GLLB-SC predicts that orthorhombic Si2GeO6 (C222, orthorhombic) (at 5 GPa) has a calculated smallest direct gap of 8.467 eV. optB88-vdW predicts that orthorhombic Al3Ga3N4As2 (Amm2, orthorhombic) has a density of states within about 0.4 eV of the Fermi level of 0.215 states/eV per atom. PET-OMat-S (machine-learned potential) gives PdInSn (P3m1) (remark: without LO-TO splitting) a top optical phonon of 165 cm⁻¹. In experiments on ZrAs2 (Pnma), the volume is 18.87 Å³/atom (diffraction). vdW-DF2 predicts that ZrAs2 (Pnma) has a volume of 21.7 Å³ per atom. LDA predicts that zinc-blende AlP (F-43m, cubic) (-1% biaxial strain in the (110) plane) has a volume of 19.8 Å³ per atom. r2SCAN predicts that Sn3Si2C3 (P3m1) has a calculated band gap of 0.00 eV. BLYP gives L12 AuCu3 (Pm-3m) a density of states within about 0.2 eV of the Fermi level of 0.294 states/eV per atom. PBE+U predicts that monoclinic BaMnInF7 (C2/c, monoclinic) has a largest spin moment on one atom of 4.660 μB.